Computed values

Formula, Space group, System, measured, Functional, Remark, Result
half-Heusler TiNiSb, -, -, -, MS2, -, formation energy -0.55 eV atom⁻¹
Ag2BaGeCl6, R3, -, -, LDA, doubtful: it includes the strain energy of another functional's geometry, formation energy -1.25 eV atom⁻¹
α-CO, -, under an applied pressure of 1.5 GPa, "CO (P213): refractive index = 1.3 (film, at 632.8 nm, 20 K, laser interferometry)", HSE06+BSE, -, binding energy E_bind of the lowest momentum-direct exciton 3.675 eV; E_X (lowest bright state) 4.020 eV; refractive index at 589 nm including excitonic effects 1.560
tetradymite (Bi2Te2S), R-3m, -, volume = 32.29 Å³/atom (diffraction), LDA, -, average volume per atom 29.9 A^3/atom
YScZn2, P4/mmm, -, -, HSE06, -, minimum optical phonon frequency ω_min at the Γ point (imaginary modes negative) 122.2 cm-1
TiPt8, I4/mmm, -, volume = 14.96 Å³/atom (diffraction), PBEsol, -, average volume per atom 14.9 A^3/atom
BiSbOSe2, Cmc21, -, -, r²SCAN, -, electron band mass 0.37 m₀
Al2B2P3As, P3m1, -, -, HSE06, -, computed energy gap 0.68 eV
Mg2HgPb, Fm-3m, -, -, vdW-DF2, -, computed energy gap 0.00 eV
InAlPAs, Pmm2, uniaxial strain ∥ [001]: +0.75%, -, HSE06, -, maximum first-shell As–neighbour separation r_max 2.610 Å; mean lateral strain ε_lat -0.249 %
Ba2Al4Si3Ge, P-4m2, -, -, r²SCAN, -, resistivity ρ at 300 K 21.7 micro-ohm cm
Na2Hf2O5, C2/m, -, -, PBEsol, -, static ε_r 9.4